Simulation summary

NiPd2Se6 in C2/m, monoclinic by r2SCAN+rVV10 -> elastic constant (C46) -6.9 GPa
Hf5CoRu4 in P4/mmm, tetragonal by r2SCAN meta-GGA -> formation energy -0.8 eV/atom
ZnNiCoF6 in P-31c, trigonal by r2SCAN+U -> field gradient Vzz (F) -8.78 ×10²¹ V/m², field gradient's asymmetry (F) 0.76
Ti6CoNi2 in Amm2, orthorhombic by r2SCAN meta-GGA -> mean Bader charge (Ti) 1.12 e, mean Bader charge (Co) -2.56 e, mean Bader charge (Ni) -2.08 e
C6H6ClN in P21/c, monoclinic by HSE06 hybrid DFT -> computed least direct gap 5.20 eV, computed band gap with spin-orbit coupling 5.17 eV
AgCrSe2 in R3m, rhombohedral by r2SCAN meta-GGA -> Neel temperature 84 K, mean field temperature 224 K, Curie Weiss temperature 224 K, magnon bandwidth 62 meV; vs measured: Curie-Weiss temperature = 75 K (from the magnetic susceptibility, on a single crystal)
CsLu5Se8 in C2/m by r2SCAN+rVV10 -> electrons per atom (filled shells, Cs 5p) 6.0, band centre from the valence band top (filled shells, Cs 5p) -8.09 eV, electrons per atom (filled shells, Lu 5d) 1.9, electrons per atom (filled shells, Lu 4f) 14, band centre from the valence band top (filled shells, Lu 4f) -4.22 eV, electrons per atom (filled shells, Se 4p) 4.7
Ca2ScIr7P3 in Cm by r2SCAN meta-GGA -> mean Bader basin volume (Ca) 11.7 Å³, mean Bader basin volume (Sc) 8.9 Å³, mean Bader basin volume (Ir) 19.1 Å³, mean Bader basin volume (P) 14.4 Å³
MgTa4Se8 in C2/m, monoclinic by r2SCAN meta-GGA -> volume 22 Å³/atom
CaNi in R-3m, rhombohedral by r2SCAN+rVV10 -> quadrupole coupling size (Ni) 16.5 MHz, highest NQR line (Ni) 8.24 MHz
PuAmO3 in Pnma by r2SCAN meta-GGA -> net magnetic moment 2.2 μB/atom
Sr4CaMg3 in Pmmm, orthorhombic by r2SCAN meta-GGA -> bulk modulus 18 GPa